First-principles data

cubic aluminum nitride (AlN) (space group Fm-3m, #225) | DFT (r2SCAN) | V/N: 8.2 Å^3/atom; vs experiment: AlN (P63mc): volume = 10.43 Å³/atom (diffraction)